Task: estimate the DFT (r2SCAN) result for Al5GaN5Sb [R3].
Answer: directional harmonic mean hole mass ⟨1/m_h*⟩⁻¹ 0.851 m₀, G_VRH 80.23 GPa, E_Hill 203.7 GPa, stiffness matrix element C11 269.7 GPa and stiffness matrix element C12 104.9 GPa

Q: What does r2SCAN+D3(BJ)+SOC give for Al3SbTe2 [Immm]?
A: The D(E) averaged from about 0.2 eV below to about 0.2 eV above E_F is 0.274 states/eV per atom.

Q: What does DFT (LDA) give for BaGaPdSr [R3m]?
A: The D(E) averaged from about 0.2 eV below to about 0.2 eV above E_F is 0.978 states/eV per atom and the mean Fermi velocity ⟨v_F⟩ is 3.167 10⁵ m/s.

Q: What does DFT (r2SCAN) give for Al4O7Sr [C2/c]?
A: The lattice parameter a is 13.06 Å, the b lattice parameter is 9.030 Å, the unit cell dimension c is 5.548 Å, the ρ is 3.251 g cm⁻³, the average nearest-neighbor distance is 1.809 Å and the lattice angle β of the conventional cell is 106.2 degrees.
In experiments on Al4O7Sr (C2/c), a = 13.039, b = 9.011, c = 5.536 Å (crystal structure refinement, on the paper's own axes). In experiments on Al4O7Sr (β, orthorhombic, Cmme), the density is 4.84 g/cm³ (single crystal, X-ray density, phase prepared at high pressure).

Task: estimate the DFT-PBEsol result for AgCaSb [F-43m].
Answer: cell volume per atom 25.3 Å^3/atom
In the lab, AgCaSb (Pnma) shows a volume of 24.75 Å³/atom (diffraction).

Q: What does r2SCAN+SOC give for tetragonal AgInSe2?
A: The calculated minimum vertical band gap is 0.356 eV.
In experiments on it, the band gap is 1.23 eV (chalcopyrite, 200 K, optical absorption).

Q: What does DFT-PBEsol give for ordered Ga0.25Al0.75N [C2/m] (-1% biaxial strain parallel to (001))?
A: The cell volume per atom is 8.4 Å^3/atom.

Q: What does PET-MAD-S 1.6 (machine-learned potential) give for AgLaO2 [R-3m] (remark: without LO-TO splitting)?
A: The ω_max(Γ) is 564 1/cm.